[DFT-r2SCAN] TaRu7 in P-6m2, no. 187: volumetric expansion from zero-point vibrations relative to the static lattice = 0.27 % of volume, volume V at T = 300 K = 14.10 Å^3/atom, density at 300 K = 13.08 g/cm³, B_static = 312 GPa, bulk modulus at 0 K = 308 GPa, bulk modulus at 300 K = 303 GPa
[DFT-r2SCAN] PtSbS in P213: volumetric expansion from zero-point vibrations relative to the static lattice = 0.35 % of volume, volume V at T = 300 K = 20.47 Å^3/atom, density at 300 K = 9.43 g/cm³, B_static = 110 GPa, bulk modulus at 0 K = 108 GPa, bulk modulus at 300 K = 106 GPa
[DFT-r2SCAN] filled skutterudite SrRu4Sb12: volumetric expansion from zero-point vibrations relative to the static lattice = 0.31 % of volume, volume V at T = 300 K = 24.30 Å^3/atom, density at 300 K = 7.85 g/cm³, B_static = 100 GPa, bulk modulus at 0 K = 98 GPa, bulk modulus at 300 K = 96 GPa
[DFT-r2SCAN] Y3Pd2Si3 in Cmcm: volumetric expansion from zero-point vibrations relative to the static lattice = 0.46 % of volume, volume V at T = 300 K = 19.89 Å^3/atom, density at 300 K = 5.89 g/cm³, B_static = 102 GPa, bulk modulus at 0 K = 100 GPa, bulk modulus at 300 K = 96 GPa
[DFT-r2SCAN] orthorhombic perovskite calcium ruthenium trioxide: volumetric expansion from zero-point vibrations relative to the static lattice = 0.81 % of volume, volume V at T = 300 K = 11.47 Å^3/atom, density at 300 K = 5.48 g/cm³, B_static = 193 GPa, bulk modulus at 0 K = 187 GPa, bulk modulus at 300 K = 185 GPa [experiment: volume = 11.29 Å³/atom (diffraction)]
[DFT-r2SCAN] Nb3Al2C in P4_132, no. 213: volumetric expansion from zero-point vibrations relative to the static lattice = 0.46 % of volume, volume V at T = 300 K = 15.00 Å^3/atom, density at 300 K = 6.36 g/cm³, B_static = 199 GPa, bulk modulus at 0 K = 195 GPa, bulk modulus at 300 K = 193 GPa
[DFT-r2SCAN] FeB-type YPt in Pnma: volumetric expansion from zero-point vibrations relative to the static lattice = 0.26 % of volume, volume V at T = 300 K = 22.27 Å^3/atom, density at 300 K = 10.59 g/cm³, B_static = 108 GPa, bulk modulus at 0 K = 108 GPa, bulk modulus at 300 K = 105 GPa
[DFT-r2SCAN] TiW3 in Fm-3m, no. 225: volumetric expansion from zero-point vibrations relative to the static lattice = 0.22 % of volume, volume V at T = 300 K = 15.86 Å^3/atom, density at 300 K = 15.69 g/cm³, B_static = 260 GPa, bulk modulus at 0 K = 258 GPa, bulk modulus at 300 K = 256 GPa
[DFT-r2SCAN] HfTi3N4 in Pm-3m: volumetric expansion from zero-point vibrations relative to the static lattice = 0.70 % of volume, volume V at T = 300 K = 10.23 Å^3/atom, density at 300 K = 7.68 g/cm³, B_static = 285 GPa, bulk modulus at 0 K = 278 GPa, bulk modulus at 300 K = 274 GPa
[DFT-r2SCAN] ordered Zr0.5Ti0.5N in P4/mmm, no. 123: volumetric expansion from zero-point vibrations relative to the static lattice = 0.66 % of volume, volume V at T = 300 K = 11.04 Å^3/atom, density at 300 K = 6.28 g/cm³, B_static = 270 GPa, bulk modulus at 0 K = 264 GPa, bulk modulus at 300 K = 260 GPa
[DFT-r2SCAN] Fe2P-type Pd2Ge: volumetric expansion from zero-point vibrations relative to the static lattice = 0.40 % of volume, volume V at T = 300 K = 15.26 Å^3/atom, density at 300 K = 10.36 g/cm³, B_static = 166 GPa, bulk modulus at 0 K = 162 GPa, bulk modulus at 300 K = 151 GPa [experiment: density = 10.69 g/cm³ (Fe2P type, X-ray density)]
[DFT-r2SCAN] ZrTi2Ni9 in R-3m, no. 166: volumetric expansion from zero-point vibrations relative to the static lattice = 0.48 % of volume, volume V at T = 300 K = 12.00 Å^3/atom, density at 300 K = 8.25 g/cm³, B_static = 202 GPa, bulk modulus at 0 K = 199 GPa, bulk modulus at 300 K = 194 GPa